Simulation summary

formula	space group	case	expt.	method	remark	result
MgMnOS	Cm	+3.6% uniaxial strain along [100]	-	PBEsol+U	-	largest atomic spin magnetic moment 4.140 Bohr magnetons
B2Li2Ni2O7	P-31c	-	-	PBE+U	-	largest atomic spin magnetic moment 2.050 Bohr magnetons
FeGaO3	R32	-2.4% biaxial strain in the (11-20) plane	unstrained FeGaO3 (Pc2_1n, Pna21): ordered moment = 3.9 μB (for Fe, Fe1 site)	optB88-vdW	not the ground state	largest atomic spin magnetic moment 4.040 Bohr magnetons
manganese(II) chloride	-	two-dimensional structure	-	HSE06	not the ground state	largest atomic spin magnetic moment 4.564 Bohr magnetons
CoMnO8P2	P2_1/m	-	-	PBE+U	-	largest atomic spin magnetic moment 3.850 Bohr magnetons
gadolinium oxysulfide	I4/mmm	-	Gd2O2S (P-3m1): ordered moment = 6.78 μB (powder, for Gd, 1.8 K, magnetisation plateau above 12 T)	PBEsol	-	largest atomic spin magnetic moment 6.776 Bohr magnetons
Ba3O9SrV2	P6_3/mmc	-	-	r²SCAN	-	largest atomic spin magnetic moment 0.000 Bohr magnetons
Ag4AlCr3O8	C2/m	-	-	PBE+U	-	largest atomic spin magnetic moment 2.950 Bohr magnetons
BiI3-type ferric chloride	-	-	ordered moment = 4.3 μB (for Fe, 4.2 K)	LDA	-	largest atomic spin magnetic moment 3.632 Bohr magnetons
Na5CoSO2	P4/mmm	-	-	PBE0	-	largest atomic spin magnetic moment 1.942 Bohr magnetons
calcium chromite	Imma	-	CaCr2O4 (Pnma): ordered moment = 2.88 μB (for Cr, 1.5 K, neutron powder diffraction)	PBEsol+U	-	largest atomic spin magnetic moment 2.770 Bohr magnetons
MnPSc	I4_1md	-	-	PBE	-	largest atomic spin magnetic moment 2.440 Bohr magnetons
manganese selenide	R-3m	at 6 GPa	-	BLYP	-	largest atomic spin magnetic moment 4.069 Bohr magnetons
CdMnTe2	Cm	+2.25% shear strain between [100] and [010]	-	RPBE	-	largest atomic spin magnetic moment 4.059 Bohr magnetons
FFe4O5Rb	C2/m	-	-	PBE+U	-	largest atomic spin magnetic moment 4.150 Bohr magnetons
MnO8Sr3V	R3m	-	-	PBEsol+U	-	largest atomic spin magnetic moment 1.612 Bohr magnetons
O8Ti3V	Immm	+1% uniaxial strain along [010]	-	revTPSS	-	largest atomic spin magnetic moment 0.902 Bohr magnetons
VFeSb	F-43m	on the lattice of NbFeSb	-	r²SCAN	-	largest atomic spin magnetic moment 0.000 Bohr magnetons; Poisson's ratio (Voigt–Reuss–Hill average) 0.212; v_L (polycrystal) 4.390 km s⁻¹; aggregate shear-wave velocity V_S 2.654 km s⁻¹; θ_D^el 337.5 K
silver chromium disulfide	R3m	-0.75% uniaxial strain along [1-100]	AgCrS2 (R3m): ordered moment = 2.66 μB (for Cr, at 1.5 K, by neutron diffraction, on a powder)	PBE	-	largest atomic spin magnetic moment 3.211 Bohr magnetons
HfVTi2O8	Cmm2	-	-	HSE06	-	largest atomic spin magnetic moment 0.805 Bohr magnetons
AsCoNb	Pnma	-	-	PBE	-	largest atomic spin magnetic moment 0.000 Bohr magnetons
NiO6Sr2Te	I4/m	-1% uniaxial strain along [001]	-	r²SCAN	not the ground state	largest atomic spin magnetic moment 1.668 Bohr magnetons
inverse trirutile Cr2O6W	-	-	ordered moment = 2.14 μB (for Cr, 4.2 K)	PBE+U	-	largest atomic spin magnetic moment 2.940 Bohr magnetons
Bi2RuAlO6	Fm-3m	at 8 GPa	-	LDA	doubtful	largest atomic spin magnetic moment 0.001 Bohr magnetons